DFT results

Compound & Symmetry & System & Functional & Remark & E$_f$ [eV per atom] & measured \\
\hline
tetragonal Fe$_4$VC$_2$P & No. 140 & - & PBE & - & -0.03 & - \\
rhombohedral NaBiTi$_2$O$_6$ (sodium bismuth titanate) & No. 146 & - & LAK & doubtful: it includes the strain energy of another functional's geometry & -2.71 & - \\
MnCl$_2$ (manganese(II) chloride) & - & sheet & PBEsol & not the ground state & -1.08 & - \\
hexagonal ordered NbSe$_{0.5}$S$_{0.5}$ & No. 187 & - & PBE & - & -0.77 & - \\
NbSiC2 & P3m1 & - & PBEsol & - & 0.03 & - \\
Ge11C3 & Cm & - & PET-OMAD-S (machine-learned potential) & - & 0.37 & - \\
TiRu2Al & P4/mmm & - & PBEsol & - & -0.72 & - \\
Au2PdSn2Sb & P-4m2 & - & PBEsol & - & -0.07 & - \\
VMnAl2B2 & Amm2 & - & LDA & doubtful: it includes the strain energy of another functional's geometry & -0.49 & - \\
trigonal ordered Hg$_{0.5}$Zn$_{0.5}$O & No. 156 & - & PBE & - & -0.74 & - \\
Sn2S3Se & P21/m & - & PET-OMAD-S+D3(BJ) (machine-learned potential) & - & -0.53 & - \\
rhombohedral B$_6$N$_5$As & No. 155 & - & LDA & doubtful: it includes the strain energy of another functional's geometry & -1.04 & - \\
rhombohedral ordered AlP$_{0.25}$As$_{0.75}$ & No. 160 & - & PET-MAD-S 1.6 (machine-learned potential) & - & -0.64 & - \\
orthorhombic Ge$_3$Cd$_3$STe$_5$ & No. 47 & - & PBE & - & -0.19 & - \\
trigonal Nb$_4$CN$_3$ & No. 156 & P3m1-ordered, unlike-pair fraction 12% & r2SCAN+D3(BJ)-ATM & - & -1.02 & - \\
tetragonal LaGaO$_3$ (lanthanum gallate) & No. 140 & - & PBE & - & -2.64 & - \\
tetragonal Ge$_3$STe$_2$ & No. 139 & - & r2SCAN+rVV10 & doubtful: it includes the strain energy of another functional's geometry & -0.02 & - \\
Ru2Ir & C2/c & - & PBE & doubtful: it includes the strain energy of another functional's geometry & -0.02 & - \\
ZnZrO3 & R3c & - & PW91 & doubtful: it includes the strain energy of another functional's geometry & -2.61 & - \\
trigonal GeBi$_4$Te$_7$ & No. 164 & - & rVV10 & - & -0.21 & formation enthalpy -231.7 kJ/mol (powder, 298 K, EMF of concentration cells) \\
tetragonal AgCuIn$_4$ & No. 97 & - & r2SCAN & - & -0.01 & - \\
hexagonal HfOsSi & No. 189 & - & revTPSS & doubtful: it includes the strain energy of another functional's geometry & -0.91 & - \\
orthorhombic ordered Cu$_3$Al$_{0.5}$Ga$_{0.5}$ & No. 25 & - & PBEsol & - & -0.16 & - \\
WS3 & P-421m & - & r2SCAN & doubtful: it includes the strain energy of another functional's geometry & -0.31 & - \\
wurtzite cadmium oxide & - & - & PBEsol & - & -1.01 & CdO (monteponite, Fm-3m): formation enthalpy -258.2 kJ/mol \\
Sr2Mg2MnF10 & C2/m & - & PBE+U & - & -3.77 & - \\
cubic AlCu & No. 221 & - & PBE+D3(BJ) & doubtful: it includes the strain energy of another functional's geometry & -0.15 & AlCu (η2, C2/m): formation enthalpy -39.9 kJ/mol \\
Y6InAlN8 & P-42m & - & PET-OMAD-S (machine-learned potential) & - & -1.29 & - \\
hexagonal ordered W$_{0.25}$Mo$_{0.75}$Te$_2$ & No. 187 & - & PBE & doubtful: it includes the strain energy of another functional's geometry & -0.15 & - \\
NbNiV2Si4 & Pmm2 & - & PBE & doubtful: it includes the strain energy of another functional's geometry & -0.32 & - \\
rhombohedral InScAsCl & No. 160 & - & rev-vdW-DF2 & - & -0.93 & - \\
cubic Sr$_2$ZrSnO$_6$ & No. 225 & - & MACE-MPA-0+D3(BJ) (machine-learned potential) & - & -2.98 & - \\